Computed values

compound; symmetry; system; theory; independent-particle refractive index in the long-wavelength limit; IPA birefringence Δn(0) in the static limit; expt.
chalcopyrite ZnGeAs₂; -; gap: own, wavelength: 589, thickness: 500; r2SCAN with independent particles and r2SCANh's gap, at long wavelengths; 3.45; 0.037; refractive index 3.5 (experimental value quoted from a compilation)
NaAsP₂O₇; P1; gap: HSE06, wavelength: 589, thickness: 500; r2SCAN with independent particles and HSE06's gap, at long wavelengths; 1.71; 0.040; -
TiVO₃; R3̄; gap: HSE06, wavelength: 589, thickness: 30; r2SCAN+U with independent particles and HSE06's gap, at long wavelengths; 2.79; 0.112; -
NaN5; C2/c; gap: HSE06, wavelength: 589, thickness: 500; r2SCAN+rVV10 with independent particles and HSE06's gap, at long wavelengths; 1.55; 0.273; -
Cr2O4F; P4/n; gap: HSE06, wavelength: 193, thickness: 500; r2SCAN with independent particles and HSE06's gap, at long wavelengths; 2.36; 0.399; -
MnPtO₄; P2/c; gap: own, wavelength: 589, thickness: 500; r2SCAN+U with independent particles and r2SCAN+U's gap, at long wavelengths; 3.31; 0.111; -
Al5Nb3O12; P-3c1; gap: HSE06, wavelength: 589, thickness: 500; r2SCAN with independent particles and HSE06's gap, at long wavelengths; 2.38; 0.597; -
Ti6Sn7O26; C2/c; gap: HSE06, wavelength: 589, thickness: 500; r2SCAN with independent particles and HSE06's gap, at long wavelengths; 2.14; 0.039; -
Cd₂Sn₂GeTe₃Se₂; R3m; gap: own, wavelength: 589, thickness: 500; r2SCAN with independent particles and r2SCANh's gap, at long wavelengths; 3.98; 0.385; -
Sc(C₂H₃O₃N₂)(OH)F; P2₁; gap: HSE06, wavelength: 589, thickness: 500; r2SCAN with independent particles and HSE06's gap, at long wavelengths; 1.62; 0.176; -
BiCrO₃; C2/c; gap: HSE06, wavelength: 193, thickness: 500; r2SCAN+U with independent particles and HSE06's gap, at long wavelengths; 2.46; 0.046; -
Lu₂ZrO₅; Cmc2₁; gap: HSE06, wavelength: 589, thickness: 500; r2SCAN with independent particles and HSE06's gap, at long wavelengths; 1.88; 0.044; -